formula; space group; system; theory; volume [Å³ per atom]; experiment
HfW₄Si₃C₈; P3m1, no. 156; -; PBEsol; 12.1; -
Ca4Ni4Al; C2/m; -0.75% biaxial strain in the (010) plane; PBEsol; 19.6; -
Sn₁₃C; Imm2, no. 44; -; PET-OMAD-S (machine-learned potential); 31.3; -
bcc Ta; -; -; PET-MAD-S 1.6 (machine-learned potential); 18.1; volume 18.01 Å³/atom (diffraction)
Sr₂Bi₂O₂Se₃; C2/m, no. 12; at p = 2 GPa; r2SCAN; 23.8; Sr2Bi2O2Se3 (P21/c) at ambient pressure: volume 24.33 Å³/atom (295 K, diffraction)
YAl₅As₅Se; P1, no. 1; -; r2SCAN; 19.6; -
GeBi₂Te₄; R-3m, no. 166; under biaxial strain of +1% in the (10-10) plane; vdW-DF-C09; 32.1; unstrained GeBi2Te4 (R-3m): volume 29.61 Å³/atom (diffraction)
ZrTiGe; P-62m, no. 189; at p = 10 GPa; r2SCAN; 17.4; -
Ga₂AlN₂P; P6₃mc, no. 186; -; rev-vdW-DF2; 14.2; -
Co₃Cu; P-6m2, no. 187; -; PBEsol; 10.6; -
BaSn₂O₃; C2/c, no. 15; at p = 0.5 GPa; PBEsol; 20.0; -
Mg₂SnCdS₄; C2/m, no. 12; -; PBEsol; 19.7; -